Calculated properties

## NbInTlCsTe4 in I222
DFT (r2SCAN) results
computed VBM–CBM gap: 1.40 eV

## MgAg2SnS4 in I-4
DD-r²SCANH results
computed VBM–CBM gap: 2.41 eV

## NiPtIr2 in I-4m2
HSEsol results
computed VBM–CBM gap: 0.00 eV

## tetragonal SrC2, -3% biaxial strain parallel to (001)
hybrid DFT (HSE06) results
computed VBM–CBM gap: 2.74 eV

## LaBa3O4 in C2/m, -1.5% biaxial strain parallel to (001)
HISS results
computed VBM–CBM gap: 0.00 eV

## BaCaPtAl in R3m
SCAN results
computed VBM–CBM gap: 0.00 eV

## InSiS3 in P-31m
HSE06+D3 results
computed VBM–CBM gap: 2.34 eV

## Sc4As3Se in Cmmm
optB86b-vdW results
computed VBM–CBM gap: 0.00 eV

## ordered Cd0.25Mg0.75Se in Pmm2
HSE12 results
computed VBM–CBM gap: 3.23 eV

## Eu2O2Se in P-3m1
hybrid DFT (HSE06) results
remark: doubtful
computed VBM–CBM gap: 0.96 eV

## SnPtS2Se2 in P3m1
TASK results
computed VBM–CBM gap: 1.09 eV

## Sc3In3Ga2N8 in P2/m, -1.2% biaxial strain in the (010) plane
hybrid DFT (HSE06) results
computed VBM–CBM gap: 2.46 eV

## AgY2P2O in C2/m
HSE03 results
computed VBM–CBM gap: 0.23 eV

## Ir2RhSc in P4/mmm
N12-SX results
computed VBM–CBM gap: 0.00 eV

## AuCa3N in Pm-3m, -1.2% uniaxial strain parallel to [001]
hybrid DFT (HSE06) results
computed VBM–CBM gap: 0.00 eV

## YHBrI in P63mc, at 1 GPa
GW (G0W0@HSE06) results
computed VBM–CBM gap: 5.05 eV

## β-NaFeO2-type MgSiN2
r²SCAN+D4 results
computed VBM–CBM gap: 4.88 eV
experiment: band gap = 5.6 eV (X-ray emission and absorption)

## W3TaB4 in Pmm2
optB88-vdW results
computed VBM–CBM gap: 0.00 eV

## Al2S3 in Pbcn, with the lattice vectors of Ga2S3
DFT-PBEsol results
computed VBM–CBM gap: 2.53 eV
experiment: unstrained Al2S3 (α, P61): band gap = 4.1 eV (300 K)

## 2H-WSe2 in P63/mmc, +2.25% (0001) biaxial strain, out-of-plane dimension fixed
r²SCAN+D3(BJ) results
computed VBM–CBM gap: 0.94 eV
experiment: unstrained WSe2 (P63/mmc): band gap = 1.2 eV (indirect)

## MgTe in F-43m
DFT (r2SCAN) results
computed VBM–CBM gap: 3.11 eV
experiment: band gap = 3.5 eV (quoted in the Experimental column of Table 1)

## ZnSnBaSb2 in Cmc21
HSE03 results
computed VBM–CBM gap: 0.00 eV

## Ti3MoSi4 in Pmm2
hybrid DFT (HSE06) results
computed VBM–CBM gap: 0.00 eV

## B2 RhMn, +2.4% (110) biaxial strain, out-of-plane dimension fixed
SCAN+rVV10 results
computed VBM–CBM gap: 0.00 eV